When Al (Fm-3m) is measured, the C44 is 28 GPa (fcc, single crystal, 298 K). Within PBE, Al (space group Fm-3m, cubic) is found to have a single-crystal elastic constant C44 of 36.09 GPa.

Al2NP (space group P3m1, trigonal) was studied in PBE (remark: doubtful: differences from other cells or methods may come from unequal k-meshes, smearings or other settings), where its single-crystal elastic constant C44 equals 51.87 GPa.

Within MACE-MPA-0 (machine-learned potential), NbAu (space group P4/nmm) is found to have a single-crystal elastic constant C44 of 46.74 GPa, a Poisson's ratio (Hill) of 0.384, a longitudinal wave velocity of the polycrystalline aggregate of 3.767 km/s, a vt (polycrystal) of 1.634 km/s and a Debye temperature derived from elastic moduli of 208.6 K.

Within MACE-MPA-0 (machine-learned potential), ordered Cd0.5Hg0.5S0.5Te0.5 (space group R3m, rhombohedral) is found to have a single-crystal elastic constant C44 of 11.30 GPa, a Poisson's ratio (Hill) of 0.344, a longitudinal wave velocity of the polycrystalline aggregate of 2.991 km/s, a vt (polycrystal) of 1.461 km/s and a Debye temperature derived from elastic moduli of 154.1 K.

InGa6As7 (space group R3m, rhombohedral) was studied in PET-MAD-S 1.6+D3(BJ) (machine-learned potential), where its single-crystal elastic constant C44 equals 33.49 GPa.

Within MACE-MPA-0 (machine-learned potential), TaTiB2 (space group R-3m, rhombohedral) is found to have a single-crystal elastic constant C44 of 180.5 GPa, a Poisson's ratio (Hill) of 0.259, a longitudinal wave velocity of the polycrystalline aggregate of 6.904 km/s, a vt (polycrystal) of 3.935 km/s and a Debye temperature derived from elastic moduli of 571.6 K.

Within revPBE+D3, In2GaSb3 (space group I-4m2, tetragonal) is found to have a single-crystal elastic constant C44 of 29.72 GPa, a Poisson's ratio (Hill) of 0.285, an empirically predicted hardness HV of 3.444 GPa, a longitudinal wave velocity of the polycrystalline aggregate of 3.737 km/s, a vt (polycrystal) of 2.049 km/s and a Debye temperature derived from elastic moduli of 210.2 K.

Within SevenNet-l3i5 (machine-learned potential), Mg2GeSiO6 (space group R3) is found to have a single-crystal elastic constant C44 of 84.45 GPa.

Within PBEsol, Ni4N (space group Pm-3m, cubic) is found to have a single-crystal elastic constant C44 of 46.82 GPa, a max. atomic spin moment ms of 0.654 μB, a Poisson's ratio (Hill) of 0.361, a longitudinal wave velocity of the polycrystalline aggregate of 6.312 km/s, a vt (polycrystal) of 2.942 km/s and a Debye temperature derived from elastic moduli of 459.2 K.

Experimentally, Fe (Im-3m) has a Poisson's ratio of 0.28 (welded), a longitudinal speed of sound of 5.85 km/s (plate (bulk) velocity) and a transverse speed of sound of 3.23 km/s (polycrystal, 293 K). Experimentally, Fe (α, Im-3m) has a Debye temperature of 467 K (bulk). Within PBEsol, Fe (space group Fm-3m, cubic) (remark: doubtful) is found to have a single-crystal elastic constant C44 of 277.3 GPa, a Poisson's ratio (Hill) of 0.246, a longitudinal wave velocity of the polycrystalline aggregate of 7.867 km/s, a vt (polycrystal) of 4.568 km/s and a Debye temperature derived from elastic moduli of 703.5 K.

As measured, NbP (I41md) has a C44 of 109 GPa (tetragonal non-centrosymmetric, single crystal, 77 K, ultrasound pulse-echo). NbP (space group I41md, tetragonal) was studied in r2SCAN, where its single-crystal elastic constant C44 equals 108.7 GPa, its Poisson's ratio (Hill) equals 0.252, its longitudinal wave velocity of the polycrystalline aggregate equals 7.300 km/s, its vt (polycrystal) equals 4.203 km/s and its Debye temperature derived from elastic moduli equals 552.1 K.

Ga7PAs6 (space group R3, rhombohedral) was studied in PET-MAD-S 1.6 (machine-learned potential), where its single-crystal elastic constant C44 equals 36.69 GPa, its Poisson's ratio (Hill) equals 0.237, its empirically predicted hardness HV equals 6.224 GPa, its longitudinal wave velocity of the polycrystalline aggregate equals 4.830 km/s, its vt (polycrystal) equals 2.836 km/s and its Debye temperature derived from elastic moduli equals 331.9 K.

ScMn2AlAs (space group I4mm, tetragonal) was studied in SevenNet-0 (machine-learned potential), where its single-crystal elastic constant C44 equals 20.30 GPa and its Poisson's ratio (Hill) equals 0.382.

Within SevenNet-0 (machine-learned potential), ordered In0.5Ga0.5SnO3 (space group R3, rhombohedral) is found to have a single-crystal elastic constant C44 of 45.44 GPa, a Poisson's ratio (Hill) of 0.353, a longitudinal wave velocity of the polycrystalline aggregate of 5.514 km/s, a vt (polycrystal) of 2.625 km/s and a Debye temperature derived from elastic moduli of 373.3 K.

ordered HgS0.5Se0.5 (space group P3m1, trigonal) was studied in PBEsol, where its single-crystal elastic constant C44 equals 12.19 GPa, its Poisson's ratio (Hill) equals 0.378, its longitudinal wave velocity of the polycrystalline aggregate equals 3.083 km/s, its vt (polycrystal) equals 1.368 km/s and its Debye temperature derived from elastic moduli equals 152.7 K.

In experiments on TiAl (γ, P4/mmm), the Poisson's ratio is 0.238. gamma TiAl was studied in PET-MAD-S 1.6 (machine-learned potential), where its single-crystal elastic constant C44 equals 113.5 GPa, its Poisson's ratio (Hill) equals 0.241, its longitudinal wave velocity of the polycrystalline aggregate equals 7.348 km/s, its vt (polycrystal) equals 4.292 km/s and its Debye temperature derived from elastic moduli equals 561.2 K.

MgLu2Al (space group Fm-3m, cubic) was studied in PBEsol, where its single-crystal elastic constant C44 equals 70.25 GPa, its Poisson's ratio (Hill) equals 0.239, its longitudinal wave velocity of the polycrystalline aggregate equals 3.942 km/s, its vt (polycrystal) equals 2.308 km/s and its Debye temperature derived from elastic moduli equals 270.4 K.

Experiment gives NbNi2Ga (Fm-3m) a Debye temperature of 240 K (calorimetric, low-temperature specific heat). Within PET-OMat-S (machine-learned potential), NbNi2Ga (space group P4/mmm, tetragonal) is found to have a single-crystal elastic constant C44 of 111.7 GPa, a Poisson's ratio (Hill) of 0.322, a longitudinal wave velocity of the polycrystalline aggregate of 5.521 km/s, a vt (polycrystal) of 2.829 km/s and a Debye temperature derived from elastic moduli of 398.2 K.

Within Stillinger-Weber (force field), ordered Cd0.2Hg0.8S (space group R3m, rhombohedral) is found to have a single-crystal elastic constant C44 of 24.38 GPa.

Within SevenNet-0 (machine-learned potential), ordered InP0.25As0.25Sb0.5 (space group R3m, rhombohedral) is found to have a single-crystal elastic constant C44 of 11.33 GPa, a Poisson's ratio (Hill) of 0.356, an empirically predicted hardness HV of 1.870 GPa, a longitudinal wave velocity of the polycrystalline aggregate of 3.261 km/s, a vt (polycrystal) of 1.541 km/s and a Debye temperature derived from elastic moduli of 162.3 K.

Within PET-OMat-S (machine-learned potential), ordered Zn0.875Mg0.125 (space group P-6m2, hexagonal) is found to have a single-crystal elastic constant C44 of 28.91 GPa, a Poisson's ratio (Hill) of 0.345, a longitudinal wave velocity of the polycrystalline aggregate of 3.843 km/s, a vt (polycrystal) of 1.871 km/s and a Debye temperature derived from elastic moduli of 250.2 K.

In the lab, GaSb (F-43m) shows a Poisson's ratio of 0.248 (isotropic average of measured elastic constants), a Knoop hardness of 450 kgf/mm² (300 K), a longitudinal speed of sound of 4.26 km/s (298 K) and a transverse speed of sound of 2.52 km/s. In the lab, GaSb (zincblende, F-43m) shows a Debye temperature of 274 K (200 K, calorimetric). Within PBE, 2H-GaSb (remark: doubtful) is found to have a single-crystal elastic constant C44 of 22.63 GPa, a Poisson's ratio (Hill) of 0.236, an empirically predicted hardness HV of 3.902 GPa, a longitudinal wave velocity of the polycrystalline aggregate of 3.747 km/s, a vt (polycrystal) of 2.203 km/s and a Debye temperature derived from elastic moduli of 234.3 K.

HfNb2CN2 (space group I4mm, tetragonal) was studied in MACE-MPA-0 (machine-learned potential), where its single-crystal elastic constant C44 equals 92.44 GPa, its Poisson's ratio (Hill) equals 0.306, its longitudinal wave velocity of the polycrystalline aggregate equals 6.942 km/s, its vt (polycrystal) equals 3.673 km/s and its Debye temperature derived from elastic moduli equals 543.5 K.

Ta3Cr3N4 (space group P4mm) was studied in PET-OMat-S (machine-learned potential), where its single-crystal elastic constant C44 equals 90.58 GPa, its Poisson's ratio (Hill) equals 0.289, its longitudinal wave velocity of the polycrystalline aggregate equals 6.342 km/s, its vt (polycrystal) equals 3.452 km/s and its Debye temperature derived from elastic moduli equals 519.1 K.

Sn2CdSe3 (space group P-3m1, trigonal) was studied in PET-OMAD-S (machine-learned potential), where its single-crystal elastic constant C44 equals 27.95 GPa, its Poisson's ratio (Hill) equals 0.339, its longitudinal wave velocity of the polycrystalline aggregate equals 3.571 km/s, its vt (polycrystal) equals 1.763 km/s and its Debye temperature derived from elastic moduli equals 201.6 K.

ZrMoN2 (space group P3m1, trigonal) was studied in PET-OMat-S (machine-learned potential), where its single-crystal elastic constant C44 equals 156.8 GPa, its Poisson's ratio (Hill) equals 0.280, its longitudinal wave velocity of the polycrystalline aggregate equals 7.395 km/s, its vt (polycrystal) equals 4.086 km/s and its Debye temperature derived from elastic moduli equals 604.6 K.

Sn3P4 (space group P63/m, hexagonal) was studied in PET-MAD-S 1.6 (machine-learned potential), where its single-crystal elastic constant C44 equals 16.09 GPa, its Poisson's ratio (Hill) equals 0.330, its longitudinal wave velocity of the polycrystalline aggregate equals 4.327 km/s, its vt (polycrystal) equals 2.178 km/s and its Debye temperature derived from elastic moduli equals 234.9 K.

WTi3Te8 (space group P-6m2, hexagonal) was studied in rVV10, where its single-crystal elastic constant C44 equals 8.21 GPa.

Within EAM (force field), AlNi2Cu2 (space group R-3m, rhombohedral) (remark: doubtful: it relaxed to a cell whose proportions differ from the given one's by over 8%) is found to have a single-crystal elastic constant C44 of 30.92 GPa, a Poisson's ratio (Hill) of 0.313, a longitudinal wave velocity of the polycrystalline aggregate of 4.432 km/s, a vt (polycrystal) of 2.313 km/s and a Debye temperature derived from elastic moduli of 334.3 K.

ordered In0.25Ga0.75Se (space group P3m1, trigonal) was studied in PET-MAD-S 1.6+D3(BJ) (machine-learned potential), where its single-crystal elastic constant C44 equals 9.20 GPa and its Poisson's ratio (Hill) equals 0.257.

Within PET-OMat-S (machine-learned potential), PdNiGeSi (space group P4mm, tetragonal) is found to have a single-crystal elastic constant C44 of 65.97 GPa and a Poisson's ratio (Hill) of 0.359.

Ru2Cu5Al5 (space group R3, rhombohedral) was studied in PET-OMat-S (machine-learned potential), where its single-crystal elastic constant C44 equals 57.28 GPa, its Poisson's ratio (Hill) equals 0.353, its longitudinal wave velocity of the polycrystalline aggregate equals 5.327 km/s, its vt (polycrystal) equals 2.540 km/s and its Debye temperature derived from elastic moduli equals 356.9 K.